Calculated properties

hybrid DFT (HSE06) gives Al2Si3C4O (space group P21) a calculated direct gap E_g^dir of 3.78 eV.

hybrid DFT (HSE06) predicts that Cd2TeF2 (space group P-3m1, no. 164) has a calculated direct gap E_g^dir of 1.07 eV and a calculated electronic band gap E_g with SOC included of 0.68 eV.

hybrid DFT (HSE06) gives silica (SiO2) (space group I-42d, no. 122) a calculated direct gap E_g^dir of 7.71 eV. In the lab, SiO2 (P42/mnm) shows an optical gap of 8.75 eV (single crystal, 290 K, optical absorption threshold).

DFT (r2SCAN) gives lutetium borate (LuBO3) (space group P63/m, no. 176) a calculated direct gap E_g^dir of 5.05 eV.

hybrid DFT (HSE06) predicts that Sr5Cd3Sb3F7 (space group P3, no. 143) has a calculated direct gap E_g^dir of 1.18 eV and a calculated electronic band gap E_g with SOC included of 0.96 eV.

hybrid DFT (HSE06) gives tungsten(VI) oxide (WO3) (space group P21/c, no. 14) a calculated direct gap E_g^dir of 3.11 eV. Experiment gives WO3 (monoclinic, P21/c) a band gap of 2.8 eV.

hybrid DFT (HSE06) predicts that HgCd2ZnS4 (space group Pmn21, no. 31) has a calculated direct gap E_g^dir of 1.90 eV and a calculated electronic band gap E_g with SOC included of 1.89 eV.

hybrid DFT (HSE06) predicts that Li2Zn3O4 (space group P-4m2, no. 115) has a calculated direct gap E_g^dir of 3.22 eV.

r2SCANh predicts that Na2FeAlO4 (space group P41, no. 76) has a calculated direct gap E_g^dir of 4.37 eV, a calculated density of 3.06 g/cm^3 and an energy above the convex hull of competing phases of 14 meV per atom.

hybrid DFT (HSE06) predicts that MgBe2N2 (space group P-3m1) has a calculated direct gap E_g^dir of 6.61 eV.

DFT (r2SCAN) gives ZnGaTiN3 (space group Cc) a calculated direct gap E_g^dir of 2.93 eV.

hybrid DFT (HSE06) predicts that rutile germania (space group P42/mnm, no. 136) has a calculated direct gap E_g^dir of 3.74 eV. In the lab, it shows a band gap of 4.68 eV (rutile, 10 K, optical absorption).